DFT-PBEsol predicts that Zr<sub>2</sub>LaNaO<sub>6</sub> (space group No. 44) (+1% [010] uniaxial strain) has an energy difference ΔE with respect to the unstrained lattice of 0.877 meV/atom and a uniaxial stress (tension positive) of 2.317 GPa. PBE+U gives BiFe<sub>2</sub>AsO<sub>6</sub> (space group No. 36) a formation enthalpy of -1.7 eV/atom. PET-MAD-S 1.6 (machine-learned potential) predicts that MgZn2O3 (space group Cmc21) (-1.5% biaxial strain in the (001) plane) has an energy difference ΔE with respect to the unstrained lattice of 3.604 meV/atom and a ⟨σ<sub>∥</sub>⟩ (tension positive) of -3.354 GPa. DFT-PBEsol predicts that TiTaC2 (space group R-3m) (on the lattice of TiVC2) has a mean distance to the closest neighbouring atom of 2.093 Å and an average Ta-site bond length (6 nearest neighbors) of 2.129 Å. SCAN predicts that AlInPAs (space group No. 25) (at p = 1.5 GPa) has an atomic volume of 24 Å^3/atom. DFT-PBEsol gives Al<sub>4</sub>Ni<sub>15</sub>Ge (space group No. 123) a net magnetization of 0.1 μB per atom. MACE-MPA-0 (machine-learned potential) gives AgInFe2Te4 (space group I-42m) (-1.5% biaxial strain in the (001) plane) an energy difference ΔE with respect to the unstrained lattice of 1.865 meV/atom and a ⟨σ<sub>∥</sub>⟩ (tension positive) of -0.626 GPa. DFT-PBE gives NiSi<sub>2</sub> (space group No. 225) (at p = 12 GPa) an a-axis length of 5.318 Å, a mass density of 5.073 g cm⁻³, a mean distance to the closest neighbouring atom of 2.303 Å, a shortest Ni–X distance (X in the first shell) of 2.303 Å, a longest Ni–neighbour distance in the first coordination sphere of 2.303 Å and a (V − V<sub>0</sub>)/V<sub>0</sub> of -6.732 %. In the lab, NiSi2 (cubic, Fm-3m) at ambient pressure shows a density of 4.83 g/cm³ (298 K). In the lab, NiSi2 (fluorite, Fm-3m) at ambient pressure shows a = 5.395 Å. DFT-PBEsol gives cubic TiLaO<sub>3</sub> (space group No. 221) (at p = 4 GPa) an a-axis length of 3.883 Å, a mass density of 6.658 g cm⁻³, a mean distance to the closest neighbouring atom of 2.102 Å and an average La-site bond length (12 nearest neighbors) of 2.746 Å. In experiments on TiLaO3 (Pm-3m) at ambient pressure, a = 3.92 Å (diffraction). PBE+D3(BJ) gives CdI2-type HfS<sub>2</sub> (-2.4% biaxial strain parallel to (0001)) (remark: without LO-TO splitting) a highest phonon wavenumber at q = 0 (without LO–TO splitting) of 346 1/cm. Measurements on unstrained HfS2 (1T, P-3m1) find a highest zone-centre phonon of 337.4 cm⁻¹ (single crystal, 300 K, Raman scattering). GFN1-xTB (tight binding) predicts that SiC (space group No. 45) has an atomic volume of 11 Å^3/atom. As measured, SiC (R3m) has a volume of 10.33 Å³/atom (diffraction). GFN1-xTB (tight binding) predicts that Al<sub>2</sub>Ga<sub>6</sub>NP<sub>7</sub> (space group No. 6) (+0.8% biaxial strain parallel to (100)) has an atomic volume of 21 Å^3/atom. DFT (LDA) predicts that NbTaCrC<sub>3</sub> (space group No. 156) has a net magnetization of 0.2 μB per atom. DFT (LDA) predicts that NiAgP (space group No. 62) has an average DOS within approximately ±0.4 eV of the Fermi level of 0.443 states/eV per atom. rev-vdW-DF2 predicts that hexagonal CdSe (uniaxial [0001] strain of +2%, laterally clamped) has a theoretical band gap E<sub>g</sub> of 0.3 eV. As measured, unstrained CdSe (P63mc) has a band gap of 1.7 eV (300 K). PET-MAD-S 1.6 (machine-learned potential) gives Zn<sub>2</sub>Pb<sub>2</sub>Se<sub>2</sub>TeS (space group No. 156) a formation enthalpy of -0.6 eV/atom. DFT-PBEsol predicts that Mg<sub>3</sub>As<sub>2</sub> (space group No. 224) (+2.4% biaxial strain parallel to (001)) has a lowest zone-center optical phonon frequency (negative if imaginary) of -46.42 1/cm. DFT-PBEsol gives K<sub>4</sub>Sb<sub>3</sub> (space group No. 63) a theoretical band gap E<sub>g</sub> of 0.0 eV. DFT-PBEsol gives LiVSe2 (space group R-3m) a density of states at the Fermi level of 1.468 states/eV per atom, an average band velocity magnitude at E<sub>F</sub> of 0.886 10⁵ m/s, a spin polarization near the Fermi level of 100 % and a largest single-site spin moment (m<sub>max</sub>) of 1.800 Bohr magnetons. SevenNet-0 (machine-learned potential) predicts that zinc-blende ZnSe (space group F-43m) (+2% biaxial strain in the (111) plane) has an atomic volume of 24 Å^3/atom. When unstrained ZnSe (F-43m) is measured, the volume is 22.76 Å³/atom (diffraction). mBJ predicts that rutile SnO2 (space group P42/mnm) (at 4.5 GPa) has a theoretical band gap E<sub>g</sub> of 2.5 eV. Measurements on SnO2 (rutile, P42/mnm) at ambient pressure find a band gap of 3.8 eV (powder, UV-vis-NIR diffuse reflectance). MACE-MPA-0 (machine-learned potential) gives CuMgSrP<sub>2</sub> (space group No. 156) a bulk modulus K of 54 GPa. DFT-PBEsol gives AlGaInP<sub>3</sub> (space group No. 156) an atomic volume of 22 Å^3/atom. WC gives Sn<sub>6</sub>Mn<sub>6</sub>Hf (space group No. 191) (+1.5% biaxial strain parallel to (0001)) a net magnetization of 1.0 μB per atom. SevenNet-0 (machine-learned potential) predicts that Al3P2As (space group P3m1) (remark: without LO-TO splitting) has a highest phonon wavenumber at q = 0 (without LO–TO splitting) of 406 1/cm. DFT-r2SCAN gives LaCrGe3 (space group P63/mmc) (-3% uniaxial strain along [11-20]) a theoretical band gap E<sub>g</sub> of 0.0 eV. In experiments on unstrained LaCrGe3 (hexagonal, P63/mmc), the band gap is 0 eV (metallic, no gap). MS2 predicts that an atomically thin sheet of PbCdO<sub>2</sub> (biaxial in-plane strain ε = +1%) (remark: doubtful) has an ionisation energy of 4.0 eV. PET-MAD-S 1.6 (machine-learned potential) predicts that WHf<sub>4</sub>N<sub>5</sub> (space group No. 139) (remark: without LO-TO splitting) has a highest phonon wavenumber at q = 0 (without LO–TO splitting) of 575 1/cm. DFT-PBEsol predicts that WZr<sub>2</sub>TiSi<sub>4</sub> (space group No. 25) has an average DOS within approximately ±0.2 eV of the Fermi level of 0.457 states/eV per atom. DFT-PBE predicts that TlO<sub>4</sub>Cl (space group No. 216) (+1.5% biaxial strain parallel to (110)) has a lowest zone-center optical phonon frequency (negative if imaginary) of -70.12 1/cm, an average high-frequency dielectric constant of 2.485 and a zero-frequency electronic refractive index (directional average) of 1.576. In the lab, unstrained TlO4Cl (orthorhombic, Pnma) shows a refractive index of 1.6446 (at 589 nm, middle principal value). DFT-r2SCAN predicts that an atomically thin sheet of LaCeTe<sub>6</sub> (biaxial in-plane strain ε = +1%) (remark: doubtful) has an average DOS within approximately ±0.2 eV of the Fermi level of 0.342 states/eV per atom and a spin polarization near the Fermi level of 43.44 %. DFT-PBEsol predicts that Ti<sub>2</sub>ZrBa<sub>3</sub>O<sub>9</sub> (space group No. 123) (-1.5% biaxial strain parallel to (100)) has an atomic volume of 13 Å^3/atom.